Simulation summary

## Lu2O2Se (space group P63/mmc), neutral Se vacancy, 30-atom cell, from the pure elements
r²SCAN+D3(BJ) results
E_f: 4.9 eV

## Ir5Co4 (1 0 0) surface (space group I4/mmm), 7.8 Å film
HSE06 results
remark: not the ground state; doubtful: it includes the strain energy of another functional's geometry
surface energy: 2.4 J/m^2

## SrMg2As2 (11-20) surface (space group P-3m1), 17.6 Å film
TASK results
CBM depth below vacuum: 1.7 eV

## corundum-type Ti2O3 (space group R-3c)
r2SCAN results
mean atomic volume: 10 Å³ per atom
observed: volume = 10.53 Å³/atom (diffraction)

## NaBi3O4Br2 (1 1 0) surface (space group Amm2), 7.8 Å film
PBEsol results
CBM depth below vacuum: 3.2 eV

## In2HgTe2 (space group P-1), Pb substituting for In (next to 2 Hg and 4 Te), 1 in 12
r2SCAN results
N(E) within ~0.4 eV of EF: 0.332 states/eV per atom

## NiAs-type SnCu (space group P63/mmc), Ga substituting for Cu, 1 in 16
r²SCAN+SOC results
remark: doubtful: it includes the strain energy of another functional's geometry
energy of substitution: 0.3 eV

## ZrNi5As (space group P4/mmm), Sn substituting for As, 1 in 4
MS0 results
N(E) within ~0.4 eV of EF: 0.417 states/eV per atom

## CaAu7 (space group Fm-3m), neutral antisite Ca on the Au sublattice (next to 10 Au and 2 Ca), 32-atom cell, Ca-rich
HSE06 results
remark: doubtful: it includes the strain energy of another functional's geometry
E_f: -1.1 eV

## Sr2Pd (1 0 0) surface (space group I4/mcm), 3.7 Å film
HSE06 results
calculated band gap Eg: 0.0 eV

## rhombohedral MoB2, Cl substituting for B (site 2 of 2), 1 in 16
HSE06 results
remark: doubtful: it includes the strain energy of another functional's geometry
energy of substitution: 9.8 eV

## ScHf2Al9 (space group P4/mmm), neutral Al vacancy (site 4 of 4), 24-atom cell, from the pure elements
PET-OMAD-S (machine-learned potential) results
E_f: 1.4 eV